DFT results

Measurements on Cd0.5Zn0.5S0.5Se0.5 (wurtzite, P63mc) find a band gap of 2.43 eV (film, 300 K, optical transmission).
Task: estimate the HSE06@PBE result for ordered Cd₀.₅Zn₀.₅S₀.₅Se₀.₅ (P3m1) (biaxially strained by -2.4% in the (0001) plane).
Answer: computed minimum vertical band gap 1.988 eV

Q: What does DFT (PBEsol) give for GeSn2N4 (P21/m)?
A: The average electron effective mass is 0.11 m₀.

Task: estimate the DFT (PBEsol) result for HfZrWC (P6̄m2) ([0001] axis strained uniaxially by -3%).
Answer: V/N 16 Å³ per atom

Q: What does MACE-MPA-0 (machine-learned potential) give for ordered Ta₀.₅Nb₀.₅W (P2/m)?
A: The Hill-averaged shear modulus GH is 92.81 GPa and the Hill Young's modulus EH is 251.5 GPa.

Q: What does PET-OMat-S+D3(BJ) (machine-learned potential) give for GaAl2P3 (P3m1) (-1.6% biaxial strain in the (0001) plane)?
A: The V/N is 20 Å³ per atom.

Task: estimate the DFT (PBE) result for PbTiO₂Se (P4/mmm).
Answer: mass density 7.208 g/cm³, mean nearest-neighbour (NN) spacing 2.295 Å, a 4.015 Å, c lattice constant 5.231 Å and mean Se-site bond distance (CN = 6) 2.765 Å

Q: What does MACE-MPA-0 (machine-learned potential) give for orthorhombic tridymite (silica) (C222₁) (biaxially strained by +0.75% in the (001) plane)?
A: The strain energy per atom is 0.353 meV per atom and the mean biaxial stress (tension positive) is 0.464 GPa.

As measured, TiCu (P4/nmm) has a formation enthalpy of -19.2 kJ/mol (powder, high-temperature calorimetry).
Task: estimate the vdW-DF2 result for γ-TiCu (remark: doubtful: it includes the strain energy of another functional's geometry).
Answer: ΔHf -0.1 eV per atom

Q: What does MACE-MPA-0 (machine-learned potential) give for ordered Hf₀.₂₅Ti₀.₇₅O₂ (P4̄m2) (under +4.5% shear between [110] and [001]) (remark: doubtful: the cells may differ in a second way, such as a distortion that only some of them made, so their differences needn't come from the stated change)?
A: The strain energy per atom is 3.263 meV per atom.

Q: What does DFT (PBEsol) give for a two-dimensional crystal of Cr₃Se₄ (uniaxial ε = -1% along the shortest lattice translation)?
A: The mean nearest-neighbour (NN) spacing is 2.495 Å, the out-of-plane distance between the outermost atoms is 9.068 Å, the minimum distance from Se to its nearest neighbors is 2.431 Å, the longest Se bond length in the first coordination shell is 2.677 Å and the transverse in-plane strain ε_trans is 0.249 %.

In experiments on unstrained MgSiO3 (enstatite, Pbca), the band gap is 8.8 eV (300 K, normal-incidence specular reflectance).
Task: estimate the DFT (PBE) result for high-temperature clinoenstatite (magnesium metasilicate) (C2/c) ([001] axis strained uniaxially by +1%).
Answer: computed minimum vertical band gap 4.660 eV

Task: estimate the PET-MAD-S 1.6 (machine-learned potential) result for In3Ga3P5As (P3m1).
Answer: ΔHf -0.4 eV per atom

Task: estimate the revTPSS result for Mg4SnSiO8 (P3m1) (+0.5% uniaxial strain along [0001]).
Answer: V/N 11 Å³ per atom

Task: estimate the PBE+D3(BJ) result for ordered Sn₀.₂Si₀.₈C (I4̄).
Answer: V/N 11 Å³ per atom

Task: estimate the PET-OMAD-S (machine-learned potential) result for CsCaIBr₂ (P4/mmm) (remark: without LO-TO splitting).
Answer: highest optical phonon frequency at Γ 202 1/cm

Q: What does MS2 give for SrCu₄As₂ (R3̄m) (biaxially strained by -1% in the (0001) plane)?
A: The average DOS within approximately ±0.2 eV of the Fermi level is 0.256 states/eV per atom.